Mg4SiS6 (Cc) by r²SCAN => κph,a (300 K, r2SCAN BTE) 1.38 W/m-K, BTE-calculated b-direction phonon thermal conductivity κph at 300 K in r2SCAN 1.14 W/m-K, c-axis lattice thermal conductivity at 300 K from the Boltzmann transport equation with r2SCAN 1.23 W/m-K, cutoff MFP giving half of the total lattice thermal conductivity at 300 K by the BTE with the r2SCAN meta-GGA 8.5 nm, directionally averaged lattice thermal conductivity κl at 300 K for a monoisotopic composition (Peierls–Boltzmann equation, r2SCAN) 1.25 W/m-K, four-phonon contribution to the total scattering rate of heat-carrying phonons at 300 K (BTE, r2SCAN) 34.0 %
KGe3As3 (Pnma) by r²SCAN => κph,a (300 K, r2SCAN BTE) 0.88 W/m-K, BTE-calculated b-direction phonon thermal conductivity κph at 300 K in r2SCAN 5.09 W/m-K, c-axis lattice thermal conductivity at 300 K from the Boltzmann transport equation with r2SCAN 0.49 W/m-K, cutoff MFP giving half of the total lattice thermal conductivity at 300 K by the BTE with the r2SCAN meta-GGA 23.3 nm, directionally averaged lattice thermal conductivity κl at 300 K for a monoisotopic composition (Peierls–Boltzmann equation, r2SCAN) 2.23 W/m-K, four-phonon contribution to the total scattering rate of heat-carrying phonons at 300 K (BTE, r2SCAN) 10.8 %
MgCdZn2Se4 (I-42m) by r²SCAN => κph,a (300 K, r2SCAN BTE) 7.62 W/m-K, BTE-calculated b-direction phonon thermal conductivity κph at 300 K in r2SCAN 7.62 W/m-K, c-axis lattice thermal conductivity at 300 K from the Boltzmann transport equation with r2SCAN 6.98 W/m-K, cutoff MFP giving half of the total lattice thermal conductivity at 300 K by the BTE with the r2SCAN meta-GGA 111.0 nm, directionally averaged lattice thermal conductivity κl at 300 K for a monoisotopic composition (Peierls–Boltzmann equation, r2SCAN) 7.66 W/m-K, four-phonon contribution to the total scattering rate of heat-carrying phonons at 300 K (BTE, r2SCAN) 15.8 %
CaGa₂Te₄ (#66) by r²SCAN => κph,a (300 K, r2SCAN BTE) 1.88 W/m-K, BTE-calculated b-direction phonon thermal conductivity κph at 300 K in r2SCAN 0.84 W/m-K, c-axis lattice thermal conductivity at 300 K from the Boltzmann transport equation with r2SCAN 0.81 W/m-K, cutoff MFP giving half of the total lattice thermal conductivity at 300 K by the BTE with the r2SCAN meta-GGA 16.2 nm, directionally averaged lattice thermal conductivity κl at 300 K for a monoisotopic composition (Peierls–Boltzmann equation, r2SCAN) 1.19 W/m-K, four-phonon contribution to the total scattering rate of heat-carrying phonons at 300 K (BTE, r2SCAN) 10.5 %
AgInTe₂ (silver indium ditelluride) (#122) by r²SCAN+rVV10 => κph,a (300 K, r2SCAN BTE) 1.54 W/m-K, BTE-calculated b-direction phonon thermal conductivity κph at 300 K in r2SCAN 1.54 W/m-K, c-axis lattice thermal conductivity at 300 K from the Boltzmann transport equation with r2SCAN 1.65 W/m-K, cutoff MFP giving half of the total lattice thermal conductivity at 300 K by the BTE with the r2SCAN meta-GGA 97.8 nm, directionally averaged lattice thermal conductivity κl at 300 K for a monoisotopic composition (Peierls–Boltzmann equation, r2SCAN) 1.58 W/m-K, four-phonon contribution to the total scattering rate of heat-carrying phonons at 300 K (BTE, r2SCAN) 35.5 % [experiment: thermal conductivity = 0.8 W/(m K) (chalcopyrite, polycrystal, total thermal conductivity), thermal conductivity = 1.57 W/(m K) (polycrystal, 295 K, less the electrons' part, laser flash)]
orthorhombic MgSiN2 (Pna21) by r²SCAN => κph,a (300 K, r2SCAN BTE) 53.59 W/m-K, BTE-calculated b-direction phonon thermal conductivity κph at 300 K in r2SCAN 60.82 W/m-K, c-axis lattice thermal conductivity at 300 K from the Boltzmann transport equation with r2SCAN 60.26 W/m-K, cutoff MFP giving half of the total lattice thermal conductivity at 300 K by the BTE with the r2SCAN meta-GGA 215.4 nm, directionally averaged lattice thermal conductivity κl at 300 K for a monoisotopic composition (Peierls–Boltzmann equation, r2SCAN) 60.93 W/m-K, four-phonon contribution to the total scattering rate of heat-carrying phonons at 300 K (BTE, r2SCAN) 2.1 % [experiment: thermal conductivity = 21.9 W/(m K) (ceramic), thermal conductivity = 23 W/(m K) (ceramic, 300 K)]
Ga₂SSi (#122) by r²SCAN => κph,a (300 K, r2SCAN BTE) 12.91 W/m-K, BTE-calculated b-direction phonon thermal conductivity κph at 300 K in r2SCAN 12.91 W/m-K, c-axis lattice thermal conductivity at 300 K from the Boltzmann transport equation with r2SCAN 13.53 W/m-K, cutoff MFP giving half of the total lattice thermal conductivity at 300 K by the BTE with the r2SCAN meta-GGA 180.7 nm, directionally averaged lattice thermal conductivity κl at 300 K for a monoisotopic composition (Peierls–Boltzmann equation, r2SCAN) 13.30 W/m-K, four-phonon contribution to the total scattering rate of heat-carrying phonons at 300 K (BTE, r2SCAN) 8.8 %
chalcopyrite cadmium tin diphosphide (#122) by r²SCAN+rVV10 => κph,a (300 K, r2SCAN BTE) 16.57 W/m-K, BTE-calculated b-direction phonon thermal conductivity κph at 300 K in r2SCAN 16.57 W/m-K, c-axis lattice thermal conductivity at 300 K from the Boltzmann transport equation with r2SCAN 16.92 W/m-K, cutoff MFP giving half of the total lattice thermal conductivity at 300 K by the BTE with the r2SCAN meta-GGA 312.0 nm, directionally averaged lattice thermal conductivity κl at 300 K for a monoisotopic composition (Peierls–Boltzmann equation, r2SCAN) 17.44 W/m-K, four-phonon contribution to the total scattering rate of heat-carrying phonons at 300 K (BTE, r2SCAN) 18.8 % [experiment: thermal conductivity = 14 W/(m K) (chalcopyrite, 300 K)]